rhombohedral LiHfS2 in No. 166 / r2SCAN+rVV10 / total magnetic moment per atom 0.00 μB per atom
Rb2LiAlF6 in Fm-3m / PBEsol / total magnetic moment per atom 0.00 μB per atom
cubic YPd2Ga in No. 225 / r2SCAN, for the best-conducting or the mean polarisation / energy of the lowest-lying plasmon mode for the most conducting or the mean polarization 13.31 eV
monoclinic CsN3 in No. 12 / r2SCAN / formation energy from the elements -0.18 eV per atom; vs experimental value: CsN3 (I4/mcm): formation enthalpy = -2.4 kcal/mol (298 K)
tetragonal GeP in I4mm / r2SCAN / formation energy from the elements 0.08 eV per atom; vs experimental value: GeP (C2/m): formation enthalpy = -21 kJ/mol (298.15 K)
NaTa3O7 in I-4m2 / r2SCAN+rVV10 / formation energy from the elements -2.85 eV per atom
monoclinic BaCaI4 in No. 13 / HSE06 / computed VBM–CBM gap 4.76 eV
hexagonal Rb in No. 194 / r2SCAN / volume per atom 95.4 A^3/atom; vs experimental value: Rb (Im-3m): volume = 88.23 Å³/atom (77 K, diffraction)
rhombohedral AgGe2SbTe4 in No. 160 / r2SCAN with spin-orbit coupling / r2SCAN VBM valley splitting 0.000 meV
K3Sc2V3O12 in C2/c / r2SCAN / high-frequency dielectric constant 3.45 / minimum optical vibrational frequency 60 cm⁻¹ / highest zone-centre vibrational frequency including the LO shift 984 cm⁻¹ / width of the negative-permittivity region between 770 and 1250 cm⁻¹ 66 cm⁻¹
rhombohedral AuScS2 in No. 166, temperature: 300 / Boltzmann equation in PET-MAD, on a structure that the potential relaxed and DFT didn't / wave-like tunneling fraction of κL at 300 K from the Boltzmann transport equation with a machine learning potential 1 % / MLIP-BTE ratio of four-phonon to total scattering for heat-conducting modes at T = 300 K 11 % / MLIP-BTE mean free path Λ50 at 50% thermal conductivity accumulation at 300 K 39.3 nm
rhombohedral CaPbF6 in No. 148 / r2SCAN+rVV10 / volume per atom 15.5 A^3/atom